First-principles data

Q: What does PBE+D3(BJ) give for the (100) surface of GeSiN2O (P21) (9.6 Å film)?
A: The E_vac − E_VBM is 6.71 eV.

Task: estimate the PBE result for a neutral O vacancy (next to 2 Li, 1 Ni and 1 W) in Li2NiW2O8 (P-1) (26-atom cell, from the pure elements).
Answer: E_form 4.59 eV

Task: estimate the HSE06 result for Sn2Si3Ge11 (Pm, no. 6).
Answer: computed VBM–CBM gap 0.44 eV

Task: estimate the r2SCAN result for a (10-10)-oriented surface of hexagonal close-packed aluminum (7.4 Å film) (remark: doubtful).
Answer: D(E) averaged from about 0.2 eV below to about 0.2 eV above EF 0.384 states/eV per atom

In the lab, SnS (Pnma) shows an ionisation energy of 4.71 eV (single crystal, 300 K, XPS).
Task: estimate the PBE+rVV10L result for a (010)-oriented surface of alpha-tin(II) sulfide (8.0 Å film).
Answer: E_vac − E_VBM 5.07 eV

Q: What does PBE give for CoGa2 (P4/mmm)?
A: The volume per atom is 14.7 Å³ per atom.

Task: estimate the PBE+D3 result for KNa2AuO2 (Pnnm, no. 58) (remark: doubtful: it includes the strain energy of another functional's geometry).
Answer: ΔEf -1.12 eV per atom

Task: estimate the PBEsol result for Zr3CN (R3c, no. 161).
Answer: ΔEf -1.15 eV per atom

Q: What does r²SCAN+SOC give for a (0001)-oriented surface of SnAl2 (P6222, no. 180) (13.0 Å film)?
A: The work function φ is 4.04 eV.

Q: What does LDA give for Na2Cd3Se4 (P-43m, no. 215)?
A: The computed VBM–CBM gap is 0.76 eV.

Q: What does PBE give for a (001)-oriented surface of FeB-type titanium monosilicide (Pnma, no. 62) (9.9 Å film)?
A: The work function φ is 4.09 eV.

In the lab, AlAs (F-43m) shows a volume of 22.67 Å³/atom (diffraction).
Q: What does PBEsol give for zinc-blende aluminum arsenide?
A: The volume per atom is 22.9 Å³ per atom.